Relaxed structures from a DFT study of interstitial Au in Ga2O3 (R-3c)

They can include metastable forms and reference structures, such as a clean host or a free molecule. Learned potentials proposed many of the starting structures, and made any amorphous part.

A periodic cell (AuGa32O48, charge +3), relaxed in r2SCAN with forces of up to 0.15 eV/Å left:
81
Lattice="-4.9855 -8.6352 0 -9.971 0 0 -4.9855 -2.8784 -8.9624" pbc="T T T"
Ga -14.965 -8.643 -8.663
Ga -12.424 -4.265 -8.694
Ga -7.469 -4.284 -8.664
Ga -9.939 -8.57 -8.43
O -14.106 -7.047 -7.985
O -14.208 -4.31 -7.962
O -6.463 -5.76 -7.899
O -11.424 -5.696 -7.878
O -13.966 -10.051 -7.806
O -8.938 -10.014 -7.787
O -11.693 -8.774 -7.792
O -16.66 -8.704 -7.789
O -9.17 -6.996 -7.784
O -9.171 -4.419 -7.829
O -6.713 -2.756 -7.78
O -11.706 -2.708 -7.829
Ga -12.379 -7.161 -7.081
Ga -7.453 -7.144 -6.988
Ga -9.954 -2.86 -7.025
Ga -4.96 -2.796 -7.042
Ga -14.797 -5.714 -6.881
Ga -17.43 -10.043 -6.404
Ga -12.468 -10.049 -6.392
Ga -9.916 -5.722 -6.422
O -13.034 -5.77 -5.857
O -15.72 -10.212 -5.585
O -10.704 -10.199 -5.605
O -8.179 -8.457 -5.561
O -13.204 -8.447 -5.592
O -15.78 -7.171 -5.611
O -10.891 -7.187 -5.624
O -5.803 -4.255 -5.553
O -10.638 -4.154 -5.613
O -13.474 -2.872 -5.584
O -8.463 -2.817 -5.557
O -8.172 -5.879 -5.531
Ga -12.35 -4.252 -4.876
Ga -14.917 -8.722 -4.778
Ga -9.939 -8.614 -4.777
Ga -7.597 -4.254 -4.69
Au -4.977 -5.732 -4.464
Ga -12.337 -7.208 -4.249
Ga -9.992 -2.841 -4.169
Ga -5.018 -2.735 -4.167
Ga -7.585 -7.202 -4.071
O -11.469 -8.642 -3.386
O -6.464 -8.583 -3.359
O -14.127 -7.215 -3.386
O -11.769 -5.577 -3.417
O -11.757 -2.996 -3.385
O -6.733 -3.007 -3.352
O -4.216 -1.243 -3.359
O -9.298 -7.3 -3.331
O -9.049 -4.268 -3.318
O -4.16 -4.283 -3.319
O -9.231 -1.258 -3.339
O -6.911 -5.676 -3.09
Ga -10.026 -5.733 -2.524
Ga -7.469 -1.405 -2.548
Ga -2.507 -1.41 -2.537
Ga -5.156 -5.729 -2.058
Ga -12.492 -4.309 -1.96
Ga -14.98 -8.653 -1.904
Ga -9.983 -8.594 -1.917
Ga -7.569 -4.289 -1.857
O -13.228 -8.696 -1.162
O -10.773 -4.457 -1.16
O -3.281 -2.748 -1.153
O -11.002 -1.435 -1.155
O -8.235 -8.744 -1.111
O -10.771 -7.034 -1.115
O -8.519 -5.756 -1.063
O -8.25 -2.677 -1.149
O -5.974 -1.402 -1.136
O -5.736 -7.14 -0.983
O -13.483 -5.692 -1.043
O -5.844 -4.401 -0.954
Ga -10.005 -2.882 -0.514
Ga -12.474 -7.167 -0.278
Ga -4.977 -2.807 -0.278
Ga -7.519 -7.187 -0.249

A periodic cell (AuGa32O48, charge +3, atomic moments summing to 1.9 μB), relaxed in r2SCAN with forces of up to 0.11 eV/Å left:
81
Lattice="-4.9855 -8.6352 0 -9.971 0 0 -4.9855 -2.8784 -8.9624" pbc="T T T"
Ga -14.967 -8.642 -8.684
Ga -12.446 -4.291 -8.685
Ga -7.502 -4.285 -8.682
Ga -9.976 -8.614 -8.421
O -14.138 -7.051 -7.959
O -6.539 -5.795 -7.954
O -14.235 -4.364 -7.956
O -8.967 -10.057 -7.786
O -13.983 -10.046 -7.827
O -11.729 -8.77 -7.786
O -16.679 -8.745 -7.817
O -9.233 -7.019 -7.783
O -11.496 -5.72 -7.817
O -9.21 -4.43 -7.824
O -11.722 -2.735 -7.826
O -6.74 -2.747 -7.816
Ga -12.446 -7.184 -7.032
Ga -7.499 -7.193 -7.028
Ga -9.978 -2.858 -7.027
Ga -4.998 -2.836 -7.03
Ga -14.956 -5.737 -6.893
Ga -17.457 -10.075 -6.408
Ga -12.485 -10.047 -6.41
Ga -9.961 -5.728 -6.405
O -15.866 -7.254 -5.688
O -13.199 -5.764 -5.694
O -5.852 -4.198 -5.687
O -15.744 -10.234 -5.59
O -10.734 -10.193 -5.597
O -8.237 -8.488 -5.595
O -13.226 -8.445 -5.569
O -10.963 -7.172 -5.594
O -8.2 -5.891 -5.566
O -10.682 -4.168 -5.588
O -13.488 -2.883 -5.568
O -8.494 -2.814 -5.589
Ga -14.95 -8.734 -4.788
Ga -9.979 -8.617 -4.779
Ga -12.376 -4.232 -4.788
Ga -7.593 -4.249 -4.789
Au -4.992 -5.74 -4.472
Ga -12.362 -7.227 -4.159
Ga -7.581 -7.248 -4.159
Ga -9.978 -2.857 -4.169
Ga -5.002 -2.743 -4.161
O -11.46 -8.662 -3.358
O -6.466 -8.596 -3.38
O -9.275 -7.307 -3.359
O -11.755 -5.586 -3.38
O -8.992 -4.303 -3.354
O -11.72 -2.991 -3.351
O -6.727 -3.034 -3.379
O -9.221 -1.284 -3.351
O -4.212 -1.243 -3.357
O -14.102 -7.282 -3.261
O -6.755 -5.715 -3.254
O -4.089 -4.224 -3.258
Ga -9.994 -5.746 -2.541
Ga -7.468 -1.431 -2.541
Ga -2.5 -1.405 -2.538
Ga -4.997 -5.744 -2.055
Ga -14.958 -8.643 -1.915
Ga -9.977 -8.617 -1.918
Ga -12.457 -4.284 -1.917
Ga -7.508 -4.294 -1.917
O -10.723 -4.459 -1.163
O -8.226 -2.708 -1.163
O -10.989 -1.422 -1.161
O -13.214 -8.733 -1.132
O -8.232 -8.745 -1.122
O -10.744 -7.046 -1.123
O -8.457 -5.758 -1.131
O -3.276 -2.733 -1.129
O -5.97 -1.433 -1.122
O -5.719 -7.115 -0.991
O -13.416 -5.684 -0.992
O -5.815 -4.428 -0.99
Ga -9.979 -2.864 -0.525
Ga -12.451 -7.195 -0.265
Ga -7.508 -7.189 -0.265
Ga -4.986 -2.837 -0.263

A periodic cell (AuGa32O48, charge +1), relaxed in r2SCAN with forces of up to 0.17 eV/Å left:
81
Lattice="-4.9855 -8.6352 0 -9.971 0 0 -4.9855 -2.8784 -8.9624" pbc="T T T"
Ga -14.964 -8.653 -8.67
Ga -12.436 -4.328 -8.677
Ga -7.466 -4.315 -8.637
Ga -9.963 -8.63 -8.483
O -6.502 -5.861 -7.971
O -14.152 -7.074 -7.904
O -11.458 -5.753 -7.855
O -14.196 -4.449 -7.911
O -6.756 -2.691 -7.877
O -13.989 -10.057 -7.826
O -8.971 -10.084 -7.788
O -16.689 -8.78 -7.827
O -11.713 -8.746 -7.797
O -9.204 -7.048 -7.797
O -9.197 -4.434 -7.808
O -11.717 -2.764 -7.817
Ga -5.012 -2.885 -7.054
Ga -12.443 -7.171 -6.999
Ga -7.468 -7.216 -7.003
Ga -9.981 -2.854 -7.016
Ga -14.956 -5.817 -6.702
Ga -17.464 -10.086 -6.392
Ga -12.471 -10.038 -6.429
Ga -9.966 -5.733 -6.419
O -6.057 -4.191 -6.055
O -15.74 -10.199 -5.585
O -10.725 -10.189 -5.581
O -13.227 -8.48 -5.583
O -8.251 -8.505 -5.587
O -15.925 -7.233 -5.641
O -10.952 -7.17 -5.599
O -13.172 -5.857 -5.646
O -8.23 -5.899 -5.565
O -10.703 -4.171 -5.59
O -13.5 -2.9 -5.581
O -8.513 -2.791 -5.608
Ga -7.61 -4.235 -4.872
Ga -14.955 -8.649 -4.759
Ga -9.997 -8.582 -4.771
Ga -12.403 -4.275 -4.745
Au -5.224 -5.197 -4.338
Ga -7.536 -7.258 -4.158
Ga -12.454 -7.197 -4.171
Ga -9.969 -2.841 -4.174
Ga -4.932 -2.671 -4.124
O -11.476 -8.647 -3.362
O -6.469 -8.642 -3.353
O -9.267 -7.309 -3.357
O -11.722 -5.615 -3.357
O -8.967 -4.305 -3.387
O -6.693 -3.036 -3.415
O -14.145 -7.384 -3.269
O -11.635 -2.963 -3.328
O -9.184 -1.315 -3.346
O -4.178 -1.196 -3.335
O -3.824 -4.038 -3.242
O -6.875 -5.867 -3.055
Ga -9.971 -5.744 -2.547
Ga -7.449 -1.453 -2.539
Ga -2.465 -1.428 -2.501
Ga -4.962 -5.939 -2.16
Ga -14.919 -8.704 -1.93
Ga -9.963 -8.612 -1.922
Ga -7.47 -4.361 -1.939
Ga -12.434 -4.295 -1.893
O -10.698 -4.471 -1.155
O -8.195 -2.77 -1.161
O -13.186 -8.789 -1.097
O -8.225 -8.758 -1.117
O -10.739 -7.071 -1.111
O -8.486 -5.761 -1.075
O -5.732 -4.488 -1.064
O -3.23 -2.723 -1.08
O -5.939 -1.459 -1.136
O -10.943 -1.446 -1.114
O -5.682 -7.178 -0.959
O -13.407 -5.743 -1.03
Ga -9.943 -2.893 -0.415
Ga -12.441 -7.225 -0.257
Ga -7.498 -7.2 -0.286
Ga -4.962 -2.881 -0.283

A periodic cell (AuGa32O48, charge -1), relaxed in r2SCAN with forces of up to 0.34 eV/Å left:
81
Lattice="-4.9855 -8.6352 0 -9.971 0 0 -4.9855 -2.8784 -8.9624" pbc="T T T"
Ga -14.965 -8.636 -8.661
Ga -12.435 -4.322 -8.665
Ga -9.967 -8.624 -8.553
Ga -7.358 -4.286 -8.431
O -6.49 -6.028 -8.068
O -11.744 -11.105 -8.029
O -14.145 -7.059 -7.883
O -14.186 -4.427 -7.903
O -8.981 -10.078 -7.777
O -14.029 -10.037 -7.822
O -16.689 -8.81 -7.822
O -11.714 -8.658 -7.825
O -9.212 -7.052 -7.802
O -11.444 -5.724 -7.828
O -9.172 -4.416 -7.775
O -11.722 -2.764 -7.812
Ga -7.493 -7.262 -6.991
Ga -12.442 -7.142 -6.981
Ga -5.061 -2.858 -7.046
Ga -9.99 -2.84 -7.007
Ga -14.99 -5.785 -6.736
O -6.404 -4.168 -6.582
Ga -12.485 -9.998 -6.513
Ga -17.478 -10.109 -6.376
Ga -9.993 -5.753 -6.395
O -15.753 -10.207 -5.571
O -10.765 -10.237 -5.599
O -13.234 -8.49 -5.584
O -8.266 -8.539 -5.569
O -15.962 -7.302 -5.644
O -10.933 -7.219 -5.59
O -13.128 -5.887 -5.609
O -8.274 -5.946 -5.573
O -10.718 -4.175 -5.57
O -13.477 -2.915 -5.568
O -8.533 -2.744 -5.609
Ga -7.603 -4.219 -5.002
Ga -14.957 -8.655 -4.755
Ga -10.001 -8.658 -4.759
Ga -12.439 -4.308 -4.691
Au -5.454 -5.149 -4.555
Ga -12.445 -7.184 -4.185
Ga -9.98 -2.843 -4.166
Ga -7.525 -7.229 -4.134
Ga -4.957 -2.817 -4.077
O -11.484 -8.635 -3.355
O -9.265 -7.332 -3.359
O -11.676 -5.636 -3.361
O -8.956 -4.309 -3.418
O -6.479 -8.645 -3.334
O -14.149 -7.333 -3.302
O -11.645 -2.941 -3.304
O -6.746 -2.945 -3.306
O -9.214 -1.289 -3.331
O -4.217 -1.274 -3.33
O -3.793 -4.189 -3.11
O -6.867 -5.941 -2.899
Ga -9.952 -5.744 -2.566
Ga -7.478 -1.407 -2.514
Ga -2.488 -1.408 -2.441
Ga -4.888 -5.783 -2.3
Ga -7.447 -4.321 -1.986
Ga -14.934 -8.628 -1.932
Ga -9.973 -8.605 -1.923
Ga -12.412 -4.252 -1.821
O -8.24 -8.706 -1.164
O -10.665 -4.466 -1.187
O -13.193 -8.765 -1.1
O -10.743 -7.063 -1.109
O -8.515 -5.701 -1.063
O -5.711 -4.417 -1.073
O -8.204 -2.753 -1.129
O -10.93 -1.393 -1.063
O -5.937 -1.417 -1.081
O -5.606 -7.071 -1.009
O -13.381 -5.729 -1.003
O -3.204 -2.664 -1.033
Ga -7.466 -7.134 -0.432
Ga -9.943 -2.883 -0.429
Ga -4.931 -2.841 -0.263
Ga -12.439 -7.212 -0.247

A periodic cell (AuGa32O48, atomic moments summing to 0.9 μB), relaxed in r2SCAN with forces of up to 0.22 eV/Å left:
81
Lattice="-4.9855 -8.6352 0 -9.971 0 0 -4.9855 -2.8784 -8.9624" pbc="T T T"
Ga -14.957 -8.648 -8.657
Ga -12.432 -4.331 -8.672
Ga -7.437 -4.303 -8.607
Ga -9.954 -8.632 -8.543
O -6.502 -5.899 -8.002
O -14.138 -7.074 -7.897
O -14.182 -4.438 -7.911
O -6.749 -2.637 -7.934
O -13.992 -10.06 -7.829
O -8.964 -10.076 -7.784
O -16.679 -8.792 -7.825
O -11.7 -8.733 -7.813
O -9.206 -7.057 -7.8
O -11.453 -5.747 -7.836
O -9.182 -4.43 -7.793
O -11.715 -2.767 -7.813
Ga -5.01 -2.866 -7.057
Ga -12.434 -7.181 -7
Ga -7.475 -7.23 -7.008
Ga -9.982 -2.852 -7.012
Ga -14.944 -5.811 -6.706
Ga -12.461 -10.042 -6.459
Ga -17.465 -10.091 -6.385
Ga -9.977 -5.747 -6.411
O -6.172 -4.159 -6.242
O -15.932 -7.284 -5.662
O -15.744 -10.206 -5.58
O -10.731 -10.212 -5.576
O -13.218 -8.494 -5.591
O -8.253 -8.519 -5.578
O -10.945 -7.194 -5.595
O -13.164 -5.88 -5.629
O -8.253 -5.926 -5.567
O -10.715 -4.181 -5.579
O -13.49 -2.908 -5.575
O -8.523 -2.774 -5.61
Ga -7.631 -4.229 -4.906
Ga -14.943 -8.656 -4.759
Ga -9.993 -8.618 -4.765
Ga -12.434 -4.301 -4.724
Au -5.427 -5.142 -4.461
Ga -12.446 -7.194 -4.174
Ga -9.979 -2.845 -4.171
Ga -7.525 -7.247 -4.147
Ga -4.938 -2.752 -4.085
O -11.475 -8.646 -3.354
O -6.469 -8.65 -3.35
O -9.262 -7.328 -3.352
O -8.968 -4.312 -3.392
O -6.73 -2.996 -3.356
O -14.14 -7.368 -3.292
O -11.694 -5.629 -3.348
O -11.646 -2.964 -3.32
O -9.199 -1.31 -3.339
O -4.189 -1.239 -3.328
O -3.811 -4.14 -3.172
O -6.879 -5.937 -2.93
Ga -9.954 -5.754 -2.539
Ga -7.464 -1.43 -2.524
Ga -2.468 -1.423 -2.486
Ga -4.908 -5.853 -2.247
Ga -14.923 -8.662 -1.927
Ga -9.962 -8.617 -1.92
Ga -12.405 -4.284 -1.856
Ga -7.46 -4.346 -1.939
O -10.675 -4.466 -1.153
O -13.183 -8.776 -1.099
O -8.223 -8.745 -1.127
O -10.733 -7.074 -1.105
O -8.497 -5.742 -1.058
O -5.723 -4.452 -1.057
O -8.198 -2.762 -1.141
O -3.221 -2.704 -1.067
O -10.93 -1.43 -1.107
O -5.933 -1.444 -1.107
O -5.636 -7.13 -0.976
O -13.383 -5.735 -1.016
Ga -9.939 -2.886 -0.401
Ga -12.437 -7.219 -0.251
Ga -7.469 -7.173 -0.335
Ga -4.947 -2.871 -0.269

A periodic cell (AuGa32O48, charge +2, atomic moments summing to 1 μB), relaxed in r2SCAN with forces of up to 0.14 eV/Å left:
81
Lattice="-4.9855 -8.6352 0 -9.971 0 0 -4.9855 -2.8784 -8.9624" pbc="T T T"
Ga -14.969 -8.635 -8.668
Ga -12.433 -4.275 -8.685
Ga -7.476 -4.277 -8.666
Ga -9.947 -8.588 -8.445
O -14.122 -7.042 -7.967
O -6.48 -5.76 -7.911
O -11.43 -5.706 -7.874
O -14.216 -4.339 -7.949
O -13.976 -10.042 -7.811
O -8.96 -10.042 -7.786
O -11.703 -8.76 -7.794
O -16.683 -8.732 -7.824
O -9.179 -7.008 -7.784
O -9.181 -4.415 -7.821
O -11.708 -2.72 -7.825
O -6.728 -2.728 -7.812
Ga -12.396 -7.158 -7.061
Ga -7.45 -7.166 -6.993
Ga -9.962 -2.854 -7.017
Ga -4.99 -2.824 -7.016
Ga -14.85 -5.725 -6.843
Ga -17.442 -10.053 -6.404
Ga -12.472 -10.041 -6.397
Ga -9.926 -5.723 -6.414
O -13.038 -5.775 -5.831
O -15.861 -7.254 -5.68
O -15.726 -10.214 -5.588
O -10.717 -10.174 -5.596
O -8.21 -8.473 -5.573
O -13.213 -8.445 -5.59
O -10.905 -7.181 -5.609
O -10.656 -4.157 -5.603
O -5.829 -4.146 -5.637
O -13.467 -2.869 -5.577
O -8.472 -2.813 -5.57
O -8.18 -5.872 -5.545
Ga -14.934 -8.706 -4.776
Ga -9.95 -8.61 -4.771
Ga -12.369 -4.252 -4.834
Ga -7.568 -4.247 -4.727
Au -4.972 -5.732 -4.464
Ga -12.366 -7.212 -4.217
Ga -9.983 -2.844 -4.172
Ga -5.004 -2.748 -4.165
Ga -7.565 -7.2 -4.11
O -11.464 -8.643 -3.372
O -6.473 -8.585 -3.363
O -11.761 -5.583 -3.402
O -11.728 -2.98 -3.371
O -6.726 -3.007 -3.355
O -4.212 -1.24 -3.353
O -14.101 -7.322 -3.303
O -9.281 -7.296 -3.34
O -9.035 -4.275 -3.335
O -4.078 -4.195 -3.254
O -9.222 -1.282 -3.345
O -6.904 -5.672 -3.122
Ga -10.013 -5.731 -2.531
Ga -7.467 -1.412 -2.543
Ga -2.498 -1.402 -2.536
Ga -5.097 -5.722 -2.098
Ga -12.491 -4.287 -1.953
Ga -14.951 -8.629 -1.924
Ga -9.978 -8.597 -1.925
Ga -7.546 -4.294 -1.886
O -10.763 -4.446 -1.16
O -10.983 -1.41 -1.155
O -13.213 -8.725 -1.128
O -8.235 -8.733 -1.116
O -10.762 -7.037 -1.122
O -8.51 -5.746 -1.07
O -8.239 -2.694 -1.149
O -3.258 -2.721 -1.117
O -5.965 -1.41 -1.131
O -5.728 -7.111 -0.997
O -13.464 -5.693 -1.032
O -5.822 -4.409 -0.975
Ga -9.996 -2.865 -0.498
Ga -12.467 -7.174 -0.272
Ga -7.51 -7.178 -0.258
Ga -4.973 -2.817 -0.273

A periodic cell (AuGa32O48, charge +4, atomic moments summing to 0.9 μB), relaxed in r2SCAN with forces of up to 0.20 eV/Å left:
81
Lattice="-4.9855 -8.6352 0 -9.971 0 0 -4.9855 -2.8784 -8.9624" pbc="T T T"
Ga -14.956 -8.638 -8.679
Ga -12.432 -4.267 -8.689
Ga -7.488 -4.28 -8.673
Ga -9.956 -8.582 -8.397
O -14.112 -7.044 -7.981
O -14.222 -4.315 -7.97
O -6.51 -5.779 -7.936
O -13.966 -10.041 -7.821
O -8.937 -10.017 -7.783
O -11.71 -8.777 -7.784
O -16.651 -8.703 -7.781
O -9.213 -6.993 -7.777
O -11.485 -5.7 -7.818
O -9.194 -4.424 -7.828
O -6.719 -2.763 -7.777
O -11.714 -2.709 -7.828
Ga -12.42 -7.183 -7.056
Ga -4.962 -2.794 -7.051
Ga -7.489 -7.156 -7.014
Ga -9.964 -2.852 -7.035
Ga -14.884 -5.712 -6.931
Ga -17.435 -10.048 -6.403
Ga -12.474 -10.043 -6.401
Ga -9.941 -5.717 -6.408
O -13.179 -5.735 -5.747
O -15.728 -10.218 -5.585
O -10.715 -10.201 -5.603
O -8.197 -8.458 -5.579
O -13.209 -8.43 -5.573
O -15.77 -7.159 -5.618
O -10.939 -7.169 -5.607
O -5.809 -4.284 -5.588
O -10.656 -4.152 -5.598
O -13.487 -2.867 -5.572
O -8.48 -2.804 -5.575
O -8.179 -5.885 -5.542
Ga -14.924 -8.735 -4.782
Ga -9.957 -8.611 -4.78
Ga -12.351 -4.213 -4.83
Ga -7.609 -4.239 -4.752
Au -4.986 -5.728 -4.466
Ga -12.325 -7.216 -4.189
Ga -9.981 -2.843 -4.165
Ga -5.013 -2.719 -4.162
Ga -7.59 -7.241 -4.11
O -11.457 -8.652 -3.368
O -6.454 -8.588 -3.371
O -14.127 -7.173 -3.356
O -11.762 -5.568 -3.399
O -11.742 -2.995 -3.363
O -6.73 -3.023 -3.371
O -4.211 -1.235 -3.358
O -9.285 -7.3 -3.344
O -9 -4.285 -3.337
O -4.169 -4.294 -3.322
O -9.223 -1.254 -3.341
O -6.762 -5.719 -3.195
Ga -10 -5.735 -2.534
Ga -7.465 -1.411 -2.541
Ga -2.506 -1.406 -2.536
Ga -5.055 -5.738 -2.012
Ga -14.979 -8.657 -1.895
Ga -9.976 -8.6 -1.907
Ga -12.451 -4.295 -1.924
Ga -7.523 -4.272 -1.891
O -13.222 -8.689 -1.166
O -10.727 -4.46 -1.165
O -3.289 -2.75 -1.159
O -8.23 -2.678 -1.16
O -11.003 -1.435 -1.159
O -8.227 -8.745 -1.113
O -10.747 -7.029 -1.115
O -8.457 -5.754 -1.125
O -5.974 -1.413 -1.122
O -5.718 -7.137 -0.974
O -13.431 -5.673 -1.005
O -5.831 -4.408 -0.962
Ga -9.983 -2.87 -0.545
Ga -12.453 -7.172 -0.267
Ga -7.508 -7.187 -0.256
Ga -4.984 -2.816 -0.263

A periodic cell (AuGa32O48, charge +5), relaxed in r2SCAN with forces of up to 0.21 eV/Å left:
81
Lattice="-4.9855 -8.6352 0 -9.971 0 0 -4.9855 -2.8784 -8.9624" pbc="T T T"
Ga -14.959 -8.649 -8.684
Ga -12.444 -4.283 -8.683
Ga -7.511 -4.289 -8.683
Ga -9.977 -8.617 -8.377
O -14.117 -7.059 -7.978
O -6.562 -5.814 -7.975
O -14.24 -4.34 -7.975
O -13.971 -10.049 -7.832
O -8.941 -10.038 -7.783
O -11.726 -8.803 -7.782
O -16.647 -8.714 -7.77
O -9.266 -7.008 -7.78
O -11.541 -5.711 -7.769
O -9.219 -4.441 -7.83
O -6.728 -2.79 -7.769
O -11.727 -2.723 -7.83
Ga -12.442 -7.223 -7.056
Ga -7.538 -7.182 -7.056
Ga -4.968 -2.811 -7.058
Ga -14.962 -5.736 -6.976
Ga -9.978 -2.86 -7.045
Ga -17.448 -10.069 -6.405
Ga -12.486 -10.057 -6.407
Ga -9.972 -5.723 -6.404
O -15.744 -10.24 -5.587
O -10.73 -10.215 -5.603
O -8.221 -8.472 -5.603
O -13.221 -8.429 -5.561
O -15.755 -7.155 -5.621
O -10.985 -7.166 -5.599
O -8.192 -5.905 -5.561
O -13.339 -5.712 -5.623
O -5.826 -4.346 -5.619
O -10.676 -4.164 -5.585
O -13.507 -2.882 -5.56
O -8.501 -2.809 -5.586
Ga -14.937 -8.767 -4.793
Ga -9.979 -8.617 -4.786
Ga -12.355 -4.195 -4.793
Ga -7.631 -4.246 -4.796
Au -4.987 -5.739 -4.473
Ga -7.604 -7.278 -4.156
Ga -12.325 -7.226 -4.155
Ga -9.978 -2.858 -4.162
Ga -5.02 -2.707 -4.155
O -11.455 -8.664 -3.361
O -6.451 -8.593 -3.386
O -9.28 -7.311 -3.361
O -11.762 -5.57 -3.387
O -6.735 -3.049 -3.387
O -4.212 -1.236 -3.36
O -14.129 -7.131 -3.326
O -6.614 -5.764 -3.324
O -8.969 -4.309 -3.348
O -4.2 -4.318 -3.326
O -11.735 -3.004 -3.345
O -9.225 -1.26 -3.345
Ga -9.983 -5.752 -2.542
Ga -7.468 -1.42 -2.542
Ga -2.508 -1.41 -2.539
Ga -4.993 -5.745 -1.971
Ga -14.986 -8.67 -1.891
Ga -9.977 -8.618 -1.902
Ga -12.418 -4.299 -1.895
Ga -7.512 -4.256 -1.893
O -13.226 -8.691 -1.176
O -8.412 -5.769 -1.177
O -10.691 -4.473 -1.166
O -3.306 -2.766 -1.177
O -8.227 -2.676 -1.167
O -11.012 -1.443 -1.164
O -8.228 -8.758 -1.115
O -10.734 -7.038 -1.116
O -5.982 -1.431 -1.115
O -5.714 -7.141 -0.972
O -13.394 -5.667 -0.971
O -5.838 -4.421 -0.97
Ga -9.974 -2.867 -0.571
Ga -12.441 -7.193 -0.264
Ga -7.51 -7.2 -0.264
Ga -4.992 -2.833 -0.264

A periodic cell (AuGa32O48, charge +4, atomic moments summing to 0.9 μB), relaxed in r2SCAN with forces of up to 0.20 eV/Å left:
81
Lattice="-4.9855 -8.6352 0 -9.971 0 0 -4.9855 -2.8784 -8.9624" pbc="T T T"
Ga -17.491 -10.069 -8.822
Ga -14.995 -8.639 -8.707
Ga -10.016 -8.627 -8.696
Ga -12.491 -4.321 -8.686
Ga -7.515 -4.31 -8.682
O -14.282 -7.036 -7.967
O -14.255 -4.382 -7.963
O -14.035 -10.084 -7.903
O -11.763 -8.788 -7.948
O -9.22 -7.08 -7.905
O -11.465 -5.752 -7.944
O -6.541 -5.766 -7.896
O -9.249 -4.431 -7.875
O -6.744 -2.731 -7.895
O -9.069 -10 -7.755
O -16.664 -8.752 -7.752
O -11.776 -2.801 -7.741
Ga -12.522 -7.174 -7.414
Ga -7.517 -7.174 -7.02
Ga -9.987 -2.876 -7.021
Ga -5.03 -2.876 -7.031
Ga -12.48 -10.12 -6.513
Ga -15.068 -5.721 -6.526
Ga -9.962 -5.709 -6.507
Ga -17.479 -10.055 -6.239
O -13.239 -5.647 -5.958
O -13.38 -8.502 -5.838
O -10.897 -7.292 -5.822
O -15.737 -10.238 -5.574
O -10.806 -10.174 -5.589
O -8.24 -8.471 -5.571
O -15.935 -7.164 -5.599
O -8.268 -5.888 -5.632
O -10.751 -4.223 -5.595
O -5.781 -4.168 -5.647
O -8.496 -2.858 -5.628
O -13.528 -2.835 -5.588
Ga -15.057 -8.656 -4.802
Ga -9.952 -8.677 -4.78
Ga -7.514 -4.31 -4.836
Ga -12.498 -4.23 -4.845
Au -12.501 -7.163 -4.677
Ga -7.517 -7.175 -4.204
Ga -9.98 -2.87 -4.198
Ga -5.024 -2.895 -4.208
O -6.496 -8.612 -3.377
O -9.274 -7.349 -3.37
O -14.119 -7.233 -3.421
O -11.691 -5.772 -3.413
O -6.779 -5.623 -3.393
O -3.985 -4.35 -3.395
O -8.992 -4.285 -3.395
O -6.727 -3.055 -3.386
O -11.736 -3.036 -3.392
O -9.233 -1.254 -3.368
O -4.265 -1.316 -3.379
O -11.546 -8.671 -3.271
Ga -9.891 -5.723 -2.593
Ga -5.08 -5.698 -2.591
Ga -7.508 -1.56 -2.574
Ga -2.521 -1.44 -2.58
Ga -12.458 -7.236 -2.246
Ga -7.497 -4.326 -1.984
Ga -15.057 -8.698 -1.919
Ga -9.938 -8.701 -1.927
Ga -12.506 -4.229 -1.948
O -8.228 -8.769 -1.157
O -5.723 -7.05 -1.195
O -13.321 -5.836 -1.184
O -8.507 -5.769 -1.162
O -10.764 -4.499 -1.213
O -5.737 -4.471 -1.162
O -8.261 -2.737 -1.16
O -3.3 -2.721 -1.156
O -11.017 -1.483 -1.168
O -13.267 -8.605 -1.144
O -10.876 -7.156 -1.124
O -6.029 -1.437 -1.139
Ga -7.492 -7.204 -0.364
Ga -10.021 -2.891 -0.373
Ga -5.009 -2.869 -0.346

A periodic cell (AuGa32O48, charge +1), relaxed in r2SCAN with forces of up to 0.11 eV/Å left:
81
Lattice="-4.9855 -8.6352 0 -9.971 0 0 -4.9855 -2.8784 -8.9624" pbc="T T T"
Ga -9.996 -8.667 -8.701
Ga -12.48 -4.31 -8.666
Ga -7.473 -4.341 -8.666
Ga -14.959 -8.661 -8.506
O -11.714 -8.794 -7.853
O -9.208 -7.085 -7.938
O -11.52 -5.83 -7.949
O -6.448 -5.767 -7.893
O -9.263 -4.439 -7.926
O -11.738 -2.74 -7.853
O -13.973 -10.111 -7.794
O -9.006 -10.062 -7.833
O -16.708 -8.803 -7.787
O -14.19 -7.079 -7.819
O -14.189 -4.449 -7.834
O -6.728 -2.777 -7.817
Ga -7.461 -7.206 -7.086
Ga -12.469 -7.238 -7.012
Ga -10.011 -2.9 -7.019
Ga -4.965 -2.879 -7.031
Ga -10.05 -5.806 -6.736
Ga -14.93 -5.781 -6.455
Ga -17.454 -10.063 -6.393
Ga -12.459 -10.095 -6.419
O -8.013 -5.794 -5.926
O -10.901 -4.175 -5.797
O -10.939 -7.229 -5.655
O -15.699 -10.196 -5.583
O -10.735 -10.221 -5.591
O -13.202 -8.52 -5.605
O -8.243 -8.464 -5.586
O -15.911 -7.213 -5.603
O -13.205 -5.909 -5.598
O -5.627 -4.186 -5.626
O -8.477 -2.898 -5.555
O -13.452 -2.839 -5.593
Ga -7.297 -4.253 -4.881
Ga -9.978 -8.657 -4.762
Ga -14.921 -8.612 -4.781
Ga -12.514 -4.305 -4.796
Au -9.451 -5.401 -4.435
Ga -7.412 -7.279 -4.177
Ga -12.477 -7.2 -4.182
Ga -4.958 -2.856 -4.179
Ga -9.989 -2.745 -4.134
O -6.468 -8.679 -3.357
O -11.479 -8.626 -3.369
O -14.219 -7.305 -3.371
O -6.781 -5.613 -3.414
O -4.021 -4.325 -3.371
O -11.731 -3.023 -3.389
O -6.731 -3.02 -3.388
O -9.181 -1.234 -3.36
O -9.161 -7.441 -3.275
O -11.749 -5.659 -3.295
O -4.221 -1.331 -3.348
O -9.21 -3.999 -2.877
Ga -5.018 -5.76 -2.561
Ga -2.483 -1.456 -2.528
Ga -7.47 -1.43 -2.536
Ga -10.088 -5.8 -2.188
Ga -9.952 -8.675 -1.937
Ga -14.952 -8.634 -1.939
Ga -12.504 -4.338 -1.95
Ga -7.521 -4.301 -1.927
O -5.769 -4.478 -1.179
O -5.979 -1.448 -1.16
O -13.225 -8.756 -1.126
O -8.22 -8.798 -1.098
O -5.775 -7.077 -1.141
O -13.473 -5.781 -1.12
O -8.479 -5.764 -1.054
O -3.249 -2.762 -1.149
O -8.207 -2.708 -1.063
O -10.943 -1.461 -1.143
O -10.73 -7.147 -1.024
O -10.848 -4.511 -0.955
Ga -5 -2.898 -0.443
Ga -12.503 -7.213 -0.267
Ga -7.486 -7.228 -0.28
Ga -9.968 -2.895 -0.32
